{"compound": "SrMoF6", "space_group": "P312", "system": "Y substituting for Sr, 1 in 6", "method": "DFT (r2SCAN)", "computed widest band gap in the vicinity of the Fermi level [eV]": 1.303, "computed highest occupied to lowest unoccupied eigenvalue gap [eV]": 0.000}
{"compound": "FeLa₂BaS₅", "space_group": "No. 140", "method": "hybrid DFT (HSE06)", "remark": "doubtful", "computed widest band gap in the vicinity of the Fermi level [eV]": 1.387}
{"compound": "titanium(II) chloride", "space_group": "No. 42", "system": "point defect Zr_Ti, sublattice concentration 1/12", "method": "rev-vdW-DF2", "computed widest band gap in the vicinity of the Fermi level [eV]": 0.759, "computed highest occupied to lowest unoccupied eigenvalue gap [eV]": 0.759}
{"compound": "HgCd₄S₃Te₂", "space_group": "No. 8", "system": "point defect V_Te⁰ (site 1 of 2), periodic cell with 30 atoms", "method": "PBEsol0", "computed widest band gap in the vicinity of the Fermi level [eV]": 0.839, "computed highest occupied to lowest unoccupied eigenvalue gap [eV]": 0.839}
{"compound": "SnIn₂Mg₃O₈", "space_group": "No. 8", "system": "point defect Liᵢ⁰, periodic cell with 28 atoms", "method": "hybrid DFT (HSE06)", "computed widest band gap in the vicinity of the Fermi level [eV]": 2.688, "computed highest occupied to lowest unoccupied eigenvalue gap [eV]": 0.000}
{"compound": "CaMoO4", "space_group": "C2/c", "system": "Sc substituting for Mo, 1 in 4", "method": "HISS", "remark": "doubtful", "computed widest band gap in the vicinity of the Fermi level [eV]": 1.677, "observed": "undoped CaMoO4 (I41/a): band gap = 4.76 eV (single crystal, optical absorption edge)"}
{"compound": "In2GaP3", "space_group": "P21", "method": "hybrid DFT (HSE06)", "computed widest band gap in the vicinity of the Fermi level [eV]": 1.674, "computed highest occupied to lowest unoccupied eigenvalue gap [eV]": 1.674}
{"compound": "Zn₃CdMg₂Te₆", "space_group": "No. 1", "system": "point defect Au_Mg (site 2 of 2), sublattice concentration 1/4", "method": "hybrid DFT (HSE06)", "computed widest band gap in the vicinity of the Fermi level [eV]": 1.671, "computed highest occupied to lowest unoccupied eigenvalue gap [eV]": 0.000}
{"compound": "SrB₂S₄", "space_group": "No. 10", "method": "DD-PBE0", "computed widest band gap in the vicinity of the Fermi level [eV]": 3.857, "computed highest occupied to lowest unoccupied eigenvalue gap [eV]": 3.857}
{"compound": "PtSnO₄", "space_group": "No. 109", "system": "point defect F_O (next to 1 Pt and 2 Sn), sublattice concentration 1/16", "method": "hybrid DFT (HSE06)", "computed widest band gap in the vicinity of the Fermi level [eV]": 1.767}
{"compound": "Sn₂Ge₃Si₇", "space_group": "No. 6", "system": "point defect Si_Sn⁰ (next to 4 Si), periodic cell with 24 atoms", "method": "HISS", "computed widest band gap in the vicinity of the Fermi level [eV]": 1.141, "computed highest occupied to lowest unoccupied eigenvalue gap [eV]": 1.141}
{"compound": "In₄ScY₃N₈", "space_group": "No. 8", "system": "point defect Cd_In (site 3 of 4), sublattice concentration 1/8", "method": "PBE0", "computed widest band gap in the vicinity of the Fermi level [eV]": 1.451, "cell spin magnetic moment [Bohr magnetons]": 1, "largest atomic spin magnetic moment [Bohr magnetons]": 0.276}
{"compound": "Al₂S₂ClBr", "space_group": "No. 8", "system": "point defect Te_S (site 2 of 2), sublattice concentration 1/12", "method": "HSE06+D3(BJ)", "computed widest band gap in the vicinity of the Fermi level [eV]": 4.221, "computed highest occupied to lowest unoccupied eigenvalue gap [eV]": 4.221}
{"compound": "B₂PAs", "space_group": "No. 8", "system": "point defect Se_P, +1.2% (101̄0) biaxial strain ({211} of the parent cubic lattice), 1 out of 9 replaced", "method": "mBEEF", "computed widest band gap in the vicinity of the Fermi level [eV]": 1.281, "computed highest occupied to lowest unoccupied eigenvalue gap [eV]": 0.000}
{"compound": "GaAl6N7", "space_group": "Imm2", "system": "C substituting for N (site 1 of 4), 7.14% C", "method": "DD-RSH-CAM", "remark": "doubtful", "computed widest band gap in the vicinity of the Fermi level [eV]": 2.205}
{"compound": "Mg3BN3", "space_group": "P4/mmm", "system": "Sb substituting for B, 1 in 8", "method": "hybrid DFT (HSE06)", "computed widest band gap in the vicinity of the Fermi level [eV]": 0.659, "computed highest occupied to lowest unoccupied eigenvalue gap [eV]": 0.000, "cell spin magnetic moment [Bohr magnetons]": 0.000, "largest atomic spin magnetic moment [Bohr magnetons]": 0.295}
{"compound": "orthorhombic MgSiN2", "space_group": "Pna21", "method": "MVS", "computed widest band gap in the vicinity of the Fermi level [eV]": 5.097, "computed highest occupied to lowest unoccupied eigenvalue gap [eV]": 5.097, "observed": "band gap = 5.6 eV (wurtzite-type superstructure, orthorhombic, powder, X-ray absorption and emission spectroscopy)"}
{"compound": "CaPtF6", "space_group": "R-3", "system": "Lu substituting for Ca, 1 in 4", "method": "hybrid DFT (HSE06)", "computed widest band gap in the vicinity of the Fermi level [eV]": 3.119, "computed highest occupied to lowest unoccupied eigenvalue gap [eV]": 0.000, "cell spin magnetic moment [Bohr magnetons]": 1, "largest atomic spin magnetic moment [Bohr magnetons]": 0.248}
{"compound": "In₆PAs₅", "space_group": "No. 146", "system": "point defect V_As⁰ (site 3 of 3), periodic cell with 48 atoms", "method": "hybrid DFT (HSE06)", "computed widest band gap in the vicinity of the Fermi level [eV]": 1.060, "computed highest occupied to lowest unoccupied eigenvalue gap [eV]": 0.000}
{"compound": "MnCl₂Br₂", "space_group": "No. 2", "system": "point defect Bi_Mn, sublattice concentration 1/6", "method": "evGW0@r²SCAN", "remark": "doubtful", "computed widest band gap in the vicinity of the Fermi level [eV]": 1.407, "computed highest occupied to lowest unoccupied eigenvalue gap [eV]": 1.407}
{"compound": "dipotassium hexafluorozirconate", "space_group": "No. 15", "system": "point defect V_Zr⁰, periodic cell with 54 atoms", "method": "DFT-LDA", "remark": "doubtful", "computed widest band gap in the vicinity of the Fermi level [eV]": 3.971}
{"compound": "ZnSn₂Mg₃O₆", "space_group": "No. 6", "method": "vdW-DF2", "computed widest band gap in the vicinity of the Fermi level [eV]": 2.199, "computed highest occupied to lowest unoccupied eigenvalue gap [eV]": 2.199}
{"compound": "Mo₆S₇Br", "space_group": "No. 1", "system": "near pair", "method": "DFT-LDA", "computed widest band gap in the vicinity of the Fermi level [eV]": 0.821, "computed highest occupied to lowest unoccupied eigenvalue gap [eV]": 0.000}
{"compound": "tin dibromide", "space_group": "No. 176", "system": "point defect Sn_Br⁰ (2-fold site), periodic cell with 36 atoms", "method": "hybrid DFT (HSE06)", "computed widest band gap in the vicinity of the Fermi level [eV]": 1.310, "computed highest occupied to lowest unoccupied eigenvalue gap [eV]": 0.820, "cell spin magnetic moment [Bohr magnetons]": 1, "largest atomic spin magnetic moment [Bohr magnetons]": 0.228, "observed": "undoped SnBr2 (Pnma): band gap = 3.4 eV (powder, 300 K, diffuse reflectance)"}
{"compound": "SnGe6Se3Te4", "space_group": "Cm", "system": "neutral Te vacancy (site 1 of 4), 42-atom cell", "method": "r²SCANh", "computed widest band gap in the vicinity of the Fermi level [eV]": 0.359, "computed highest occupied to lowest unoccupied eigenvalue gap [eV]": 0.359}
{"compound": "NiMgF₅", "space_group": "No. 15", "system": "point defect Mgᵢ⁰, periodic cell with 28 atoms", "method": "CAM-B3LYP", "remark": "not the ground state; doubtful", "computed widest band gap in the vicinity of the Fermi level [eV]": 3.248}
{"compound": "zinc aluminate spinel", "space_group": "Fd-3m", "system": "Bi-on-Al substitution, 1 in 8", "method": "DD-RSH-CAM", "computed widest band gap in the vicinity of the Fermi level [eV]": 4.943, "computed highest occupied to lowest unoccupied eigenvalue gap [eV]": 4.943}
{"compound": "Ta₂ScLuO₈", "space_group": "No. 3", "method": "hybrid DFT (HSE06)", "computed widest band gap in the vicinity of the Fermi level [eV]": 5.782, "computed highest occupied to lowest unoccupied eigenvalue gap [eV]": 5.782}
{"compound": "Al₂Fe₃Si₃", "space_group": "No. 2", "system": "point defect Zn_Al (15-fold site), sublattice concentration 1/8", "method": "hybrid DFT (HSE06)", "computed widest band gap in the vicinity of the Fermi level [eV]": 0.715, "computed highest occupied to lowest unoccupied eigenvalue gap [eV]": 0.000, "observed": "undoped Al2Fe3Si3 (P-1): band gap = 0.18 eV (polycrystal, Arrhenius plot of resistivity)"}
{"compound": "cupric selenate", "space_group": "No. 15", "system": "point defect V_Se⁰, periodic cell with 36 atoms", "method": "DSH", "remark": "doubtful", "computed widest band gap in the vicinity of the Fermi level [eV]": 3.700}
{"compound": "ZnSn₂O₃", "space_group": "No. 59", "method": "evGW@r²SCAN", "computed widest band gap in the vicinity of the Fermi level [eV]": 1.816, "computed highest occupied to lowest unoccupied eigenvalue gap [eV]": 1.816}
{"compound": "PdSr₂TeO₆", "space_group": "No. 12", "system": "point defect Se_Te, doped with 16.7% selenium", "method": "hybrid DFT (HSE06)", "computed widest band gap in the vicinity of the Fermi level [eV]": 3.112, "computed highest occupied to lowest unoccupied eigenvalue gap [eV]": 3.112}